Simulation summary

Compound	Symmetry	System	Theory	Remark	Result	lab value
monoclinic V2Zr2Se7Te	Pm, #6	-	r2SCAN+D3(BJ)	-	ΔH_f -1.1 eV per atom	-
rhombohedral CdInBiTe	R3m, #160	-	DFT (PBEsol)	-	elastic stiffness constant C44 12.81 GPa; ν_VRH 0.328; longitudinal sound speed in the polycrystalline material 2.972 km s⁻¹; transverse sound velocity v_t of the polycrystalline aggregate 1.504 km s⁻¹; θ_D from the mean sound velocity 151.8 K	-
rhombohedral In2Ga2P3As	R3m, #160	-	HSE06 hybrid DFT	-	theoretical smallest direct gap 1.271 eV	-
monoclinic Sr3MoS6	C2/m, #12	-	HSEsol	-	theoretical smallest direct gap 0.649 eV	-
WC-type ZrTe	-	-	OFR2	-	average DOS within approximately ±0.2 eV of the Fermi level 0.152 states/eV per atom; avg. Fermi velocity v_F 2.701 10⁵ m/s	-
monoclinic Ta2ReTe3S3	Cm, #8	-	rev-vdW-DF2	-	theoretical band gap 0.0 eV	-
tetragonal KAlSe2	I-42d, #122	-	PET-OMAD-S (machine-learned potential)	-	lowest optical-branch frequency at the BZ center (negative for an imaginary mode) 47.42 1/cm	-
monoclinic Mg3WN4	C2/m, #12	under biaxial strain of +0.5% in the (001) plane	mBJ	-	directional harmonic mean hole mass ⟨1/m_h*⟩⁻¹ 0.957 m_e	-
Mg4ZnGa	P4/mmm	+3% uniaxial strain along [100], other dimensions held	DFT (PBEsol)	-	theoretical band gap 0.0 eV	-
Rb3RhH6	Fm-3m	at 3 GPa	r2SCAN meta-GGA	-	optical transition energy (median) 7.476 eV	-
trigonal CoPdNiSi6	P3m1, #156	-	DFT (PBEsol)	-	average DOS within approximately ±0.2 eV of the Fermi level 0.211 states/eV per atom	-
MnCd2Bi3S6	C2/m	-	MACE-MPA-0 (machine-learned potential)	not the ground state; without LO-TO splitting	highest phonon wavenumber at q = 0 (without LO–TO splitting) 322 1/cm	-
hexagonal PdSe	P63mc, #186	-	rVV10	-	average DOS within approximately ±0.2 eV of the Fermi level 0.935 states/eV per atom; avg. Fermi velocity v_F 4.407 10⁵ m/s; relative energy E_rel (reference: R-3m structure) 132.8 meV per atom	-
rhombohedral Ga3AlBAs5	R3m, #160	-	PET-OMAD-S (machine-learned potential)	-	atomic volume 21 Å³/atom	-
Nb2MnPt9	P4/mmm	-	PBEsol+DMFT	-	largest lasting magnetic moment of any d shell in the paramagnetic regime 4.120 Bohr magnetons; largest instantaneous d-electron local moment 4.199 Bohr magnetons	-
WFe2Ni	P4/mmm	+0.8% biaxial strain in the (001) plane	r2SCAN meta-GGA	-	magnetic moment per atom 0.5 μB per atom	-
monoclinic FeWS2Se2	C2/m, #12	-	HSE06 hybrid DFT	-	average DOS within approximately ±0.2 eV of the Fermi level 0.295 states/eV per atom; spin polarisation of the electronic states near the Fermi level -18.15 %; largest on-site spin moment 3.718 Bohr magnetons	-
monoclinic Cu2HgPbSeTe3	Cm, #8	-	r2SCAN meta-GGA	-	density 6.966 g cm⁻³; mean nearest-neighbour (NN) spacing 2.560 Å; unit-cell edge length a 8.784 Å; cell length b 8.757 Å; c-axis length 7.573 Å; interaxial angle β in the conventional cell 125.3 deg	-
orthorhombic Ag2ZnSnS2Te2	Ama2, #40	-	DFT-LDA	doubtful: it includes the strain energy of another functional's geometry	relative energy vs. Fmm2 ordering 50.45 meV per atom	-
monoclinic TaNb3Ru2Si4	Cm, #8	-	PET-OMat-S (machine-learned potential)	-	atomic volume 15 Å³/atom	-
rhombohedral Cu3NO3Se	R3c, #161	-	vdW-DF-cx	-	CBM effective mass 0.83 m_e	-
monoclinic Y2CuAgSe4	Pm, #6	-	B3PW91	-	theoretical band gap 2.6 eV	-
tetragonal Pt3Cu5	I-4m2, #119	-	BEEF-vdW	-	ΔH_f -0.1 eV per atom	-
orthorhombic CO2	Pbcn, #60	under an applied pressure of 0.5 GPa	r2SCAN+D3(BJ)	-	atomic volume 13 Å³/atom	CO2 (Pa-3) at ambient pressure: volume 14.82 Å³/atom (150 K, diffraction)